Computed values

| Compound | Space group | lab value | Method | Result |
|---|---|---|---|---|
| trirutile cobalt antimonate | - | - | BLYP | longitudinal sound speed 6.50 km/s; shear wave velocity 3.62 km/s; T_Debye 514 K |
| fluorite-type cobalt disilicide | - | Debye temperature 520 K (calorimetric, low-temperature specific heat) | r²SCAN | longitudinal sound speed 7.75 km/s; shear wave velocity 3.96 km/s; T_Debye 565 K |
| B1 lead sulfide | - | longitudinal speed of sound 3460 m/s (NaCl type), transverse speed of sound 1900 m/s, or 1.9 km/s (300 K, ultrasonic pulse-echo), Debye temperature 229 K (from elastic constants) | BLYP | longitudinal sound speed 3.48 km/s; shear wave velocity 2.01 km/s; T_Debye 214 K |
| fcc platinum | - | longitudinal speed of sound 3.96 km/s (polycrystal, 293 K), transverse speed of sound 1730 m/s (293 K), Debye temperature 225 K (average value) | RPBE | longitudinal sound speed 3.79 km/s; shear wave velocity 1.52 km/s; T_Debye 204 K |
| A7 antimony | - | longitudinal speed of sound 3140 m/s (α-As type), transverse speed of sound 1800 m/s (α-As type), Debye temperature 211 K (rhombohedral, 0 K) | SCAN | longitudinal sound speed 3.69 km/s; shear wave velocity 2.14 km/s; T_Debye 218 K |
| 1T-chromium ditelluride | - | - | SCAN | longitudinal sound speed 2.79 km/s; shear wave velocity 1.42 km/s; T_Debye 153 K |
| fcc strontium | - | longitudinal speed of sound 2780 m/s (293 K), transverse speed of sound 1520 m/s, Debye temperature 147 K (fcc) | vdW-DF-cx | longitudinal sound speed 2.79 km/s; shear wave velocity 1.59 km/s; T_Debye 129 K |
| wurtzite ZnO | P63mc | longitudinal speed of sound 6.4 km/s (zincite), transverse speed of sound 2835 m/s (ceramic, microwave sintered, extrapolated to zero porosity, ultrasonic velocity), Debye temperature 416 K | MS2 | longitudinal sound speed 6.02 km/s; shear wave velocity 2.70 km/s; T_Debye 397 K |
| bcc potassium | - | longitudinal speed of sound 2600 m/s, transverse speed of sound 1230 m/s (at 12 MHz), Debye temperature 100 K (approximate value) | r²SCAN | longitudinal sound speed 2.45 km/s; shear wave velocity 1.17 km/s; T_Debye 86.2 K |
| Cr2AlC MAX phase | P63/mmc | longitudinal speed of sound 7.55 km/s (211 MAX phase), transverse speed of sound 4.45 km/s (polycrystal, ultrasonic speeds of sound), Debye temperature 644 K (211 MAX phase, from elastic constants) | r²SCAN | longitudinal sound speed 8.10 km/s; shear wave velocity 5.04 km/s; T_Debye 738 K |
| zinc blende indium arsenide | - | longitudinal speed of sound 4.28 km/s, transverse speed of sound 2.35 km/s, Debye temperature 249 K (sphalerite, 0 K) | revTPSS | longitudinal sound speed 3.95 km/s; shear wave velocity 2.14 km/s; T_Debye 231 K |
| rock salt niobium carbide | Fm-3m, #225 | Debye temperature 761 K (NaCl type, calorimetric) | SCAN | longitudinal sound speed 8.81 km/s; shear wave velocity 5.28 km/s; T_Debye 773 K |
| 3C-silicon carbide | - | longitudinal speed of sound 11.2 km/s (cubic), Debye temperature 1200 K (3C, 300 K); SiC (phase not stated): transverse speed of sound 7.3 km/s | BLYP | longitudinal sound speed 12.0 km/s; shear wave velocity 7.80 km/s; T_Debye 1147 K |
| chalcopyrite zinc germanium arsenide | - | transverse speed of sound 2.73 km/s, Debye temperature 263 K (from elastic constants) | vdW-DF-cx | longitudinal sound speed 4.72 km/s; shear wave velocity 2.71 km/s; T_Debye 315 K |
| fcc copper | - | longitudinal speed of sound 4660 m/s, or 4.66 km/s (sheet, grade M-1, acoustic wave velocities), transverse speed of sound 2.325 km/s (polycrystal, 295 K), Debye temperature 315 K (3-layer polytype, calorimetric, Debye curve matched to heat capacity at half of 3R) | revPBE+D3 | longitudinal sound speed 5.35 km/s; shear wave velocity 2.73 km/s; T_Debye 400 K |
| Ca2CuO3 | Immm | Debye temperature 521 K (single crystal, calorimetric, heat capacity) | vdW-DF2 | longitudinal sound speed 6.73 km/s; shear wave velocity 3.76 km/s; T_Debye 511 K |
| Au | Fm-3m | longitudinal speed of sound 3.24 km/s (approximate), transverse speed of sound 1.2 km/s (approximate), Debye temperature 165 K (low-temperature value) | vdW-DF-cx | longitudinal sound speed 3.25 km/s; shear wave velocity 1.11 km/s; T_Debye 145 K |
| CaFe4Sb12 | Im-3 | - | optB86b-vdW | longitudinal sound speed 4.54 km/s; shear wave velocity 2.59 km/s; T_Debye 300 K |
| LaV2Al20 | Fd-3m, #227 | Debye temperature 510 K (calorimetric, approximate value, specific heat) | LAK | longitudinal sound speed 7.51 km/s; shear wave velocity 4.49 km/s; T_Debye 579 K |
| rock-salt AgCl | Fm-3m | longitudinal speed of sound 3.132 km/s (rock salt, 293 K, Hill average of single-crystal constants, ultrasonic pulse), transverse speed of sound 1.194 km/s (rock salt, 295 K, Hill average of single-crystal elastic constants, ultrasonic pulse), Debye temperature 180 K | RPBE | longitudinal sound speed 2.65 km/s; shear wave velocity 0.892 km/s; T_Debye 102 K |
| antifluorite magnesium silicide | - | Debye temperature 570 K (from elastic constants, resonant ultrasound) | revPBE | longitudinal sound speed 7.58 km/s; shear wave velocity 4.79 km/s; T_Debye 560 K |
| sodium bromate (NaBrO3) | P213, #198 | longitudinal speed of sound 3.954 km/s (cubic, single crystal, 298 K, Hill average of single-crystal constants, adiabatic, ultrasonic pulse), transverse speed of sound 2.236 km/s (cubic, single crystal, 300 K, Hill average of single-crystal constants, adiabatic, ultrasonic pulse), Debye temperature 217 K (from elastic constants, BrO3 counted as one unit) | revPBE+D3 | longitudinal sound speed 3.96 km/s; shear wave velocity 2.29 km/s; T_Debye 304 K |
| rock salt europium sulfide | Fm-3m, #225 | Debye temperature 204 K (calorimetric, specific heat) | r²SCAN | longitudinal sound speed 4.28 km/s; T_Debye 288 K |
| antifluorite magnesium germanide | Fm-3m, #225 | Debye temperature 492 K (single crystal, from elastic constants) | revPBE | longitudinal sound speed 5.86 km/s; shear wave velocity 3.71 km/s; T_Debye 430 K |